{"formula": "ε-tantalum nitride", "sg": "No. 189", "xc": "PBE", "electronic DOS g(E_F) [states/eV per atom]": 0.091}
{"formula": "Pt3Cd4", "sg": "C2/m", "case": "-1.5% biaxial strain in the (001) plane", "xc": "PBEsol", "electronic DOS g(E_F) [states/eV per atom]": 0.418}
{"formula": "NbZrCN", "sg": "No. 123", "case": "at a pressure of 12 GPa", "xc": "PBE", "electronic DOS g(E_F) [states/eV per atom]": 0.330, "average v_F [10⁵ m/s]": 8.282}
{"formula": "Pb2TiVO6", "sg": "No. 25", "xc": "PBE", "electronic DOS g(E_F) [states/eV per atom]": 0.295}
{"formula": "Lu2CoTiO6", "sg": "No. 225", "xc": "r2SCAN", "electronic DOS g(E_F) [states/eV per atom]": 0.221, "electron spin polarization in an energy window around E_F [%]": 88.50, "maximum local spin moment [Bohr magnetons]": 0.835}
{"formula": "Ni4GeSi3", "sg": "No. 6", "xc": "PBE", "remark": "doubtful", "electronic DOS g(E_F) [states/eV per atom]": 0.255}
{"formula": "TiBiRu2O6", "sg": "No. 146", "xc": "revPBE", "electronic DOS g(E_F) [states/eV per atom]": 1.090}
{"formula": "MgCuO2", "sg": "No. 166", "xc": "LDA", "electronic DOS g(E_F) [states/eV per atom]": 0.911, "average v_F [10⁵ m/s]": 1.323, "electron spin polarization in an energy window around E_F [%]": -99.99, "maximum local spin moment [Bohr magnetons]": 0.585}
{"formula": "HfZrCSe", "sg": "R3m", "xc": "PBE", "remark": "doubtful: the smearing may have much effect on the result", "electronic DOS g(E_F) [states/eV per atom]": 0.269}
{"formula": "WP", "sg": "P-6m2", "xc": "PBEsol", "electronic DOS g(E_F) [states/eV per atom]": 0.370, "average v_F [10⁵ m/s]": 6.995}
{"formula": "dhcp copper", "case": "+1.5% [11-20] uniaxial strain", "xc": "PBEsol", "electronic DOS g(E_F) [states/eV per atom]": 0.301, "average v_F [10⁵ m/s]": 9.977, "energy relative to the unstrained structure [meV per atom]": 1.001, "axial stress under uniaxial loading (tensile positive) [GPa]": 2.347}
{"formula": "CoNi2Fe", "sg": "No. 123", "xc": "LDA", "electronic DOS g(E_F) [states/eV per atom]": 0.926, "average v_F [10⁵ m/s]": 2.895, "electron spin polarization in an energy window around E_F [%]": -61.59, "maximum local spin moment [Bohr magnetons]": 2.662}
{"formula": "TaIrAl2", "sg": "No. 119", "case": "+2.4% [110] uniaxial strain", "xc": "PBEsol", "electronic DOS g(E_F) [states/eV per atom]": 0.576, "average v_F [10⁵ m/s]": 3.395, "energy relative to the unstrained structure [meV per atom]": 6.180, "axial stress under uniaxial loading (tensile positive) [GPa]": 5.454}
{"formula": "PtNiSi2", "sg": "No. 26", "case": "(001)-plane biaxial strain: -2.25%, cell clamped out of plane", "xc": "RPBE", "electronic DOS g(E_F) [states/eV per atom]": 0.224}
{"formula": "palladium", "xc": "r2SCAN", "electronic DOS g(E_F) [states/eV per atom]": 2.270, "average v_F [10⁵ m/s]": 2.784}
{"formula": "NiWNb2Mo4", "sg": "No. 123", "case": "ε_biax = +1.5% in the (001) plane", "xc": "PBEsol", "electronic DOS g(E_F) [states/eV per atom]": 1.263}
{"formula": "RbYCr2O6", "sg": "No. 123", "xc": "PBEsol", "electronic DOS g(E_F) [states/eV per atom]": 0.367, "electron spin polarization in an energy window around E_F [%]": 100, "maximum local spin moment [Bohr magnetons]": 1.938}
{"formula": "1T-vanadium ditelluride", "xc": "r2SCAN", "electronic DOS g(E_F) [states/eV per atom]": 0.643, "average v_F [10⁵ m/s]": 2.552, "electron spin polarization in an energy window around E_F [%]": 74.04, "maximum local spin moment [Bohr magnetons]": 1.458}
{"formula": "cobalt", "sg": "No. 225", "xc": "r2SCAN", "electronic DOS g(E_F) [states/eV per atom]": 0.619, "average v_F [10⁵ m/s]": 5.600, "electron spin polarization in an energy window around E_F [%]": -58.74, "Voigt–Reuss–Hill shear modulus [GPa]": 105.7, "VRH-averaged elastic modulus E [GPa]": 271.4, "C11 [GPa]": 282.3, "expt.": "Young's modulus = 199.7 GPa (β (fcc), 298 K), C11 = 225 GPa (298 K); Co (P63/mmc): shear modulus = 76.532 GPa"}
{"formula": "Nb3Co3Ge2Si", "sg": "No. 189", "xc": "PBEsol", "electronic DOS g(E_F) [states/eV per atom]": 0.713, "electron spin polarization in an energy window around E_F [%]": 6.29}
{"formula": "MoReTe4", "sg": "No. 187", "xc": "LDA", "remark": "doubtful: the k-mesh, or the interpolation on it, may be too coarse", "electronic DOS g(E_F) [states/eV per atom]": 0.704}
{"formula": "cadmium germanium nitride", "sg": "No. 156", "case": "ε_biax = +2% in the (10-10) plane", "xc": "LDA", "electronic DOS g(E_F) [states/eV per atom]": 0.109, "energy relative to the unstrained structure [meV per atom]": 8.257, "average in-plane stress (tensile positive) [GPa]": 4.931}
{"formula": "ZrWSi4", "sg": "No. 22", "xc": "PBE", "electronic DOS g(E_F) [states/eV per atom]": 0.283}
{"formula": "rhodium", "xc": "PBE", "electronic DOS g(E_F) [states/eV per atom]": 1.350, "average v_F [10⁵ m/s]": 5.950, "Voigt–Reuss–Hill shear modulus [GPa]": 149.1, "VRH-averaged elastic modulus E [GPa]": 374.0, "C11 [GPa]": 403.4, "C12 [GPa]": 178.1, "expt.": "shear modulus = 150 GPa (fcc, 293 K), Young's modulus = 386 GPa (293 K, 99% purity), C11 = 412.6 GPa (single crystal, 300 K), C12 = 194 GPa (single crystal)"}